DFT results

With PET-MAD-S 1.6 (machine-learned potential), we obtain for tetragonal ordered In0.75Ga0.25Te (space group I422, tetragonal) (-3% (110) biaxial strain) a cell volume per atom of 30.8 Å^3/atom.
With rigid-ion Morse (force field), we obtain for rhombohedral ordered Mg0.5Zn0.5O (space group R3m, rhombohedral) (at p = 12 GPa) a cell volume per atom of 11.0 Å^3/atom.
Calculations on tetragonal Mo2Ag2Cu intermetallic (space group I4mm, tetragonal) (+4.5% shear, axes [100] and [001]) with PBE yield a ⟨dNN⟩ of 2.681 Å, a d_min(Cu–first shell) of 2.657 Å and a first-shell Cu bond distance (max.) of 2.844 Å.
With GW (G₀W₀@PBEsol), we obtain for rhombohedral GaP (gallium phosphide) (space group R-3m, rhombohedral) a calculated Eg of 1.28 eV. When GaP (cubic, F-43m) is measured, the band gap is 2.26 eV (300 K).
Calculations on cubic InSn intermetallic (space group Pm-3m, cubic) with revPBE yield a near-Fermi-level density of states (DOS, window half-width ≈ 0.2 eV) of 0.510 states/eV per atom and a ⟨vF⟩ of 13.41 10⁵ m/s.
With PBEsol, we obtain for orthorhombic NaTaO3 (space group Pnma) (at 2 GPa) a lowest Γ-point phonon frequency excluding acoustic modes (imaginary reported as negative) of 62.30 1/cm, an average electronic part of the relative permittivity of 5.333 and a directionally averaged long-wavelength refractive index of 2.309.
Calculations on VMoN2 (space group P-6m2) with PET-OMAD-S (machine-learned potential) yield a formation energy per atom of -1.01 eV atom⁻¹.
With PBE, we obtain for tetragonal LaNi2GaSi (lanthanum nickel gallium silicide) (space group I4mm, tetragonal) a cell volume per atom of 17.3 Å^3/atom.
With PBEsol+SOC, we obtain for cubic Na (space group Im-3m, cubic) a bulk modulus of 8 GPa. Measurements on it find a bulk modulus of 6.5 GPa.
With PBE, we obtain for CoRu3Si4 (space group Pm) (at 4 GPa) a cell volume per atom of 13.0 Å^3/atom.
With HSE06@PBE, we obtain for monoclinic ordered Sn0.0625Si0.4375Ge0.5 (space group Cm, monoclinic) (+1.2% (100) biaxial strain) a calculated Eg of 0.79 eV.
With SevenNet-l3i5+D3(BJ) (machine-learned potential), we obtain for monoclinic Se5Te (space group C2, monoclinic) (+3% (010) biaxial strain) a cell volume per atom of 27.2 Å^3/atom.
Calculations on a 2D form of GeSe2 with rev-vdW-DF2 (remark: doubtful: it includes the strain energy of another functional's geometry) yield a formation energy per atom of -0.03 eV atom⁻¹.
With PBEsol, we obtain for trigonal CdMoO6Si (space group P312, trigonal) (ε_[1-100] = +2.4%, uniaxial) an elastic strain energy of 3.692 meV/atom and a σ_uniaxial (tensile > 0) of 4.529 GPa.
Calculations on GaAs (gallium arsenide) ((001) plane strained biaxially by +2%, remaining dimensions unchanged) with r2SCAN yield an elastic strain energy of 8.615 meV/atom and an average in-plane stress (tensile positive) of 3.020 GPa.
Calculations on monoclinic ZrTi2N3 (zirconium titanium nitride) (space group P2/m, monoclinic) (ε_[010] = +2.4%, uniaxial) with PET-OMAD-S (machine-learned potential) yield a cell volume per atom of 10.3 Å^3/atom.
Calculations on fcc Fe (space group Fm-3m) with PBE (remark: not the ground state) yield a net spin moment of 0.99 Bohr magnetons per atom. Measurements on Fe (fcc, Fm-3m) find a saturation moment per atom of 2.5 μB (film, metastable fcc, epitaxial, high-spin, lattice constant 3.65 A).
Calculations on alpha-Ga2O3 (space group R-3c, rhombohedral) with HSE06@PBE yield a calculated Eg of 4.40 eV. As measured, it has a band gap of 5.1 eV (α, corundum).
With PBE, we obtain for monoclinic Sr5Re5Si6 (strontium rhenium silicide) (space group Cm, monoclinic) (remark: doubtful: it includes the strain energy of another functional's geometry) a formation energy per atom of 0.16 eV atom⁻¹.
With PBE, we obtain for tetragonal AsBaCa2P (space group P4mm, tetragonal) (remark: without LO-TO splitting) a maximum zone-center phonon frequency (no LO-TO splitting) of 308 1/cm.
With HSE06@PBE, we obtain for α-cristobalite O2Si (space group P41212, tetragonal) (-1% (100) biaxial strain) a calculated minimum direct band gap of 7.444 eV. Measurements on unstrained O2Si (P42/mnm) find an optical gap of 8.75 eV (single crystal, 290 K, optical absorption threshold).
With PBEsol, we obtain for CaIn2C2 (space group P2/m) a formation energy per atom of 0.85 eV atom⁻¹.
Calculations on AlB2P3 (space group P3m1) (+0.5% uniaxial strain along [0001]) with PBE yield an elastic strain energy of 0.323 meV/atom and a σ_uniaxial (tensile > 0) of 1.487 GPa.
With GFN1-xTB (tight binding), we obtain for GaN (gallium nitride) a VRH shear modulus G of 52.84 GPa, a VRH Young's modulus of 134.0 GPa, an elastic modulus C11 of 174.4 GPa, an elastic modulus C12 of 63.45 GPa, an elastic modulus C13 of 48.27 GPa and an elastic modulus C33 of 199.7 GPa. Measurements on it find a shear modulus of 118 GPa, a Young's modulus of 308 GPa (single crystal), a C11 of 390 GPa (wurtzite, single crystal, bulk), a C12 of 141 GPa (wurtzite, 300 K), a C13 of 106 GPa (wurtzite) and a C33 of 398 GPa (single crystal, 300 K).
Calculations on rhombohedral ordered In1.5Ga0.5O3 (space group R3, rhombohedral) (-2.4% (0001) biaxial strain) with HSE06 yield a calculated minimum direct band gap of 3.246 eV.
With HSE06@PBE, we obtain for Ga3P2Sb (space group I-4m2) a calculated minimum direct band gap of 1.232 eV. In the lab, Ga3P2Sb (alloy, F-43m) shows a band gap of 1.7 eV (film, spectroscopic ellipsometry).
With PBEsol, we obtain for orthorhombic MnCoPtNi intermetallic (space group Pmmm, orthorhombic) a ⟨vF⟩ of 2.549 10⁵ m/s and a maximum site-projected spin moment of 2.783 Bohr magnetons.
With LDA, we obtain for trigonal SeTeV (space group P-3m1, trigonal) (P-3m1-type order, 25% pairs of dissimilar atoms) a cell volume per atom of 21.7 Å^3/atom.
With r2SCAN, we obtain for tetragonal ordered PbS0.5Se0.5 (space group P4/nmm, tetragonal) (+1.5% (001) biaxial strain) a directionally averaged hole effective mass (harmonic mean) of 0.160 mₑ, an elastic strain energy of 5.353 meV/atom and an average in-plane stress (tensile positive) of 1.995 GPa.
With r2SCAN, we obtain for hexagonal HfRhGe (hafnium rhodium germanide) (space group P-62m, hexagonal) (-1% (0001) biaxial strain) (remark: doubtful) an elastic strain energy of 2.309 meV/atom.
Calculations on monoclinic CuFe11O17 (copper iron oxide) (space group Cm, monoclinic) with PBE+U yield a net spin moment of 0.52 Bohr magnetons per atom.
Calculations on trigonal ordered In0.75Ga0.25Se (space group P3m1, trigonal) with PBE0@PBE yield a calculated Eg of 1.63 eV.